Computed values

crystal & space group & case & theory & volume [Å³ per atom] & expt. \\
\hline
Si3Ge2Sn & I-4m2 & -1.2% uniaxial strain along [001] & GFN1-xTB (tight binding) & 24.0 & - \\
Bi$_{2}$La$_{3}$Se & #71 & - & r²SCAN & 34.1 & - \\
Ti$_{2}$CdC & #160 & - & GGA-PBEsol & 14.6 & - \\
Tl$_{2}$H$_{2}$I$_{3}$Br & #42 & - & PET-MAD-S 1.6 (machine-learned potential) & 32.5 & - \\
rutile GeO2 & P42/mnm & - & MS1 & 9.4 & volume 9.22 Å³/atom (diffraction) \\
Cs2SrF4 & I4/mmm & - & HISS+SOC & 24.1 & - \\
ordered Cd$_{0.2}$Zn$_{0.8}$O & #160 & +2% biaxial strain in the (0001) plane & GGA-PBEsol & 12.8 & - \\
GeSi$_{11}$ & #115 & - & PET-OMat-S (machine-learned potential) & 20.7 & - \\
InZn$_{2}$CoMg$_{2}$ & #12 & - & r2SCAN+rVV10 & 16.4 & - \\
PtSnTe$_{4}$ & #10 & - & GGA-PBEsol & 27.4 & - \\
vacancy-ordered double perovskite SnRb$_{2}$Cl$_{6}$ & #225 & +2% uniaxial strain along [001] & r2SCAN+D3(BJ) & 28.4 & unstrained SnRb2Cl6 (Fm-3m): volume 28.94 Å³/atom (diffraction) \\
ordered TaSi$_{1.5}$Ge$_{0.5}$C$_{2}$ & #119 & - & TM & 13.4 & - \\
Zn3CdHg2Se4Te2 & Cm & - & r2SCAN+rVV10 & 27.3 & - \\
Sr2HgO2Cl2 & C2/m & +0.5% biaxial strain in the (001) plane & r²SCAN & 22.2 & - \\
ordered In$_{0.8}$Al$_{0.2}$As$_{0.8}$Sb$_{0.2}$ & #160 & - & HSE06 & 28.6 & - \\
BiIn$_{4}$Sb$_{3}$ & #215 & +1.6% uniaxial strain along [001] & MACE-MPA-0 (machine-learned potential) & 37.0 & - \\
ordered Mg$_{0.5}$Zn$_{0.5}$S & #156 & +3% uniaxial strain along [1-100] & vdW-DF-cx & 21.9 & - \\
SnRbBr$_{3}$ & #167 & - & HSE06 & 38.5 & - \\
In$_{3}$Ir$_{2}$ & #164 & - & MACE-MPA-0 (machine-learned potential) & 20.0 & - \\
BSe & R-3m & - & PET-OMAD-S+D3(BJ) (machine-learned potential) & 15.1 & - \\
Rb2VF4 & I4/mmm & -1% biaxial strain in the (001) plane & r²SCAN & 16.8 & - \\
ordered ScSi$_{0.75}$Ge$_{0.25}$ & #8 & - & GGA-PBEsol & 17.9 & - \\
RhLaSi$_{3}$ & #107 & - & HSE06 & 17.8 & - \\
InCuTi$_{4}$N$_{2}$ & #187 & - & PET-OMat-S (machine-learned potential) & 13.6 & - \\
ordered Cd$_{0.2}$Zn$_{0.8}$Se$_{0.2}$Te$_{0.8}$ & #160 & -1.2% biaxial strain in the (10-10) plane & GGA-PBEsol & 27.6 & - \\
PdHf$_{5}$ & #123 & - & HSE06 & 21.3 & - \\
Ga$_{2}$YSi$_{2}$ & #12 & - & r²SCAN & 18.9 & - \\
TiV2C2 & R-3m & - & r²SCAN & 10.6 & - \\
ordered CdS$_{0.2}$Se$_{0.6}$Te$_{0.2}$ & #107 & - & GGA-PBEsol & 22.9 & - \\
RbHS & #11 & - & r2SCAN+D3(BJ)-ATM & 25.9 & - \\
SrGaB2O6 & R-3 & -0.5% biaxial strain in the (0001) plane & PET-OMat-S (machine-learned potential) & 11.7 & - \\
Ba3MgO & Pm-3m & -1% biaxial strain in the (001) plane & r²SCAN & 34.8 & - \\